* orthorhombic perovskite BTO: rigid-ion Morse (force field) (remark: doubtful) volume 12.8 Å³/atom [experiment: volume = 12.85 Å³/atom (diffraction)]
* ordered Hf₀.₇₅Zr₀.₂₅O₂ (space group I4̄2m): GW (G0W0 from PBE) calculated smallest valence-to-conduction band gap at the same k-point 6.013 eV
* W4S3Se5 (space group P3m1): DFT-LDA harmonic mean of the directional hole effective masses 0.842 m_e
* Fe₂Pt₃Pd₃ (space group P4mm), -2.25% equibiaxial strain in (001): DFT-LDA average DOS within approximately ±0.2 eV of the Fermi level 1.196 states/eV per atom, DOS spin polarization near EF -40.09 %, max. atomic spin moment ms 3.207 μB
* zinc-blende indium(III) antimonide: revTPSS energy difference ΔE with respect to the wurtzite phase -9.80 meV per atom
* CsLaSb2O7 (space group P4/mmm): GGA-PBE volume 16.5 Å³/atom
* CdSnSeTe (space group Ima2): DFT-LDA (remark: doubtful: the gap is so narrow that the bands may be crossed or inverted) calculated smallest valence-to-conduction band gap at the same k-point 0.273 eV
* Al₃BN₄ (space group Pm), at p = 2 GPa: revPBE calculated smallest valence-to-conduction band gap at the same k-point 4.296 eV
* Zr4S4SeTe3 (space group R3m): GGA-PBEsol formation energy per atom -1.25 eV/atom
* Pt₃PdGeSi₃ (space group Pm), +0.8% equibiaxial strain in (001): GGA-PBE calculated band gap 0.00 eV
* BaSrZrHfO₆ (space group F4̄3m): GGA-PBEsol D_calc 6.910 g/cm³, nearest-neighbor distance averaged over all atoms 2.236 Å, unit-cell edge length a 8.280 Å, avg. NN distance at the Hf site (6 neighbors) 2.060 Å
* rock-salt strontia (space group Fm3̄m): GGA-PBEsol calculated smallest valence-to-conduction band gap at the same k-point 3.270 eV [experiment: smallest direct gap = 5.79 eV (NaCl type, single crystal, 2 K, direct gap at X point)]
* epsilon-zirconium dihydride: GGA-PBEsol product of resistivity and electron mean free path in the ab plane 19.82 10⁻¹⁶ Ω m², bulk resistivity × MFP, c direction 18.03 10⁻¹⁶ Ω m²
* Rb₅LiS₆ (space group Amm2): SevenNet-0+D3(BJ) (machine-learned potential) (remark: doubtful: it relaxed to a cell whose proportions differ from the given one's by over 8%) volume 30.3 Å³/atom
* K2MnO2 (space group Ibam): PBE+U volume 18.4 Å³/atom
* Ba₂ZrPbO₆ (space group P4/mmm), uniaxially strained by +3% along [001], zero transverse strain: PW91 elastic strain energy 9.616 meV per atom, uniaxial stress (tension positive) 6.056 GPa